With r2SCAN, we obtain for tetragonal strontium orthogermanate (Sr₂GeO₄) (space group I4/mmm, No. 139) a volume of 13.0 Å³ per atom.
Calculations on Tl2ZnSnSe4 (space group I-42m) with r2SCAN yield a volume of 27.7 Å³ per atom.
With SevenNet-l3i5 (machine-learned potential), we obtain for tetragonal K₂CdSnS₄ (space group I4̄2m, No. 121) a volume of 26.8 Å³ per atom.
With r2SCAN, we obtain for Sc2CoP (space group Amm2) a volume of 16.4 Å³ per atom.
With PBEsol, we obtain for trigonal Cr₂Al (space group P3̄m1, No. 164) a volume of 12.0 Å³ per atom.
When CuAlSe2 (I-42d) is measured, the volume is 21.54 Å³/atom (diffraction). Calculations on CuAlSe2 (space group C2) with HSE06+D3(BJ) yield a volume of 19.9 Å³ per atom.
Calculations on Ca4AgAu2Bi (space group R-3m) with PBEsol yield a volume of 25.2 Å³ per atom.
Calculations on tetragonal ordered HgSe₀.₅Te₀.₅ (space group I4̄2m, No. 121) with Stillinger-Weber (force field) yield a volume of 30.8 Å³ per atom.
With SOGGA11, we obtain for monoclinic BaSbAsP (space group Cm, No. 8) a volume of 29.0 Å³ per atom.
Calculations on tetragonal Ba₂ScO₄ (space group I4/mmm, No. 139) with MACE-MPA-0 (machine-learned potential) yield a volume of 17.0 Å³ per atom.
With r2SCAN, we obtain for In5PAs4 (space group I4/mmm) a volume of 22.5 Å³ per atom.
Calculations on orthorhombic CaAg₂GeF₈ (space group Cmmm, No. 65) with PBEsol yield a volume of 15.6 Å³ per atom.
Calculations on monoclinic ordered Mg₀.₇₅Zn₀.₂₅SiN₂ (space group C2, No. 5) with r2SCAN yield a volume of 10.5 Å³ per atom.
With MACE-MPA-0 (machine-learned potential), we obtain for orthorhombic RuIr₂ (space group Immm, No. 71) a volume of 14.3 Å³ per atom.
With WC, we obtain for orthorhombic Sc₂SiGeO₇ (space group Imma, No. 74) a volume of 9.6 Å³ per atom.
Calculations on cubic Ta₆RhNi (space group Pm3̄, No. 200) with r2SCAN yield a volume of 16.6 Å³ per atom.
With PET-OMAD-S+D3(BJ) (machine-learned potential), we obtain for triclinic ordered In₀.₅Al₀.₅As₀.₂₅Sb₀.₇₅ (space group P1, No. 1) a volume of 29.0 Å³ per atom.
With PET-OMAD-S (machine-learned potential), we obtain for monoclinic Cd₅HgS₃Se₃ (space group Cm, No. 8) a volume of 26.5 Å³ per atom.
Calculations on tetragonal LaY₄Au₅ (space group P4/mmm, No. 123) with PBEsol yield a volume of 23.0 Å³ per atom.
Calculations on monoclinic Hf₂ZrSSe₃Te₂ (space group Cm, No. 8) with r2SCAN+D3(BJ) yield a volume of 26.9 Å³ per atom.
Calculations on orthorhombic Pb₃Sn₂Se₅ (space group Immm, No. 71) with PBEsol yield a volume of 27.6 Å³ per atom.
With optPBE-vdW, we obtain for orthorhombic Zr₂ZnO (space group Cmcm, No. 63) a volume of 15.7 Å³ per atom.
With HSE06, we obtain for tetragonal ordered K₀.₅Rb₁.₅CuAuCl₂Br₄ (space group P4̄m2, No. 115) a volume of 31.7 Å³ per atom.
With r2SCAN+rVV10, we obtain for Cu7Si (space group Immm) a volume of 11.4 Å³ per atom.
Calculations on W4Te7S (space group Pm) with HSE06+D3(BJ) yield a volume of 22.8 Å³ per atom.
With r2SCAN, we obtain for hexagonal Mg₃PtPd₂Ga₃ (space group P6̄2m, No. 189) a volume of 16.8 Å³ per atom.
With MACE-MPA-0 (machine-learned potential), we obtain for orthorhombic MgHg₂Hf₃Ti₃Ag₃ (space group Cmm2, No. 35) a volume of 19.6 Å³ per atom.
Calculations on tetragonal CoNi₃Cu₂ (space group P4mm, No. 99) with PBEsol yield a volume of 10.7 Å³ per atom.
Calculations on orthorhombic ordered Hf₀.₂₅Ti₁.₇₅N (space group Imm2, No. 44) with r2SCAN yield a volume of 12.7 Å³ per atom.
With HSE06, we obtain for monoclinic CsH₂N (space group P2₁/m, No. 11) a volume of 18.8 Å³ per atom.
With HSE06, we obtain for tetragonal Sr₃PbTe₄ (space group P4/mmm, No. 123) a volume of 36.8 Å³ per atom.
Calculations on Ga2AlB2P5 (space group Cm) with PET-OMat-S (machine-learned potential) yield a volume of 16.8 Å³ per atom.